Computed values

Experimentally, unstrained ZnTe (P63mc) has a volume of 27.59 Å³/atom (diffraction). PBEsol+D3(BJ) predicts that wurtzite ZnTe [P63mc] (+1% biaxial strain in the (11-20) plane) has a mean atomic volume of 28 Å³/atom.

LDA predicts that Ga4Se3STe2 [Cm] has a mean atomic volume of 27 Å³/atom.

r2SCAN gives AgYSrTe3 [Cmcm] (in the unit cell of BaYAgTe3) a low-frequency dielectric constant of 20.

r2SCAN gives ZnNiPtSc [I-4m2] a mean atomic volume of 15 Å³/atom.

r2SCAN gives AlFeMnMo [P4mm] (under biaxial strain of +1.2% in the (100) plane) a density of electronic states g(E) within roughly 0.2 eV on either side of the Fermi level of 0.394 states/eV per atom, an average Fermi velocity of 2.706 10⁵ m/s, a strain energy of 4.787 meV/atom and a mean in-plane stress σ_∥ (positive = tensile) of 5.133 GPa.

SG4 gives ZnNb4C2S [P-6m2] a density of electronic states g(E) within roughly 0.2 eV on either side of the Fermi level of 0.478 states/eV per atom.

TPSS predicts that KRuO3 [P21/m] has a density of electronic states g(E) within roughly 0.2 eV on either side of the Fermi level of 0.434 states/eV per atom, an electron spin polarization in an energy window around E_F of 91.84 % and a maximum local spin moment of 0.593 Bohr magnetons.

rVV10 predicts that Sn2MoSe6 [C2/m] has a total magnetic moment per atom of 0.1 μ_B/atom.

In the lab, ZnSrO2 (Pnma) shows a band gap of 3.95 eV (nanostructure, optical absorption edge). DD-RSH-CAM gives ZnSrO2 [R-3m] (under 6 GPa) a calculated direct gap E_g,dir of 6.249 eV.

PBEsol+DMFT predicts that VSnAsO6 [P312] (remark: not the ground state) has a largest lasting magnetic moment of any d shell in the paramagnetic regime of 1.921 Bohr magnetons and a highest instantaneous on-site magnetic moment of the d electrons of 2.140 Bohr magnetons.

LDA gives AuNi2Pt3 [P4/mmm] (under 7.5 GPa) a density of electronic states g(E) within roughly 0.2 eV on either side of the Fermi level of 1.503 states/eV per atom, an electron spin polarization in an energy window around E_F of -13.97 % and a maximum local spin moment of 0.390 Bohr magnetons.

WC predicts that Y2ZrN3 [I4/mmm] has a density of electronic states g(E) within roughly 0.2 eV on either side of the Fermi level of 0.190 states/eV per atom.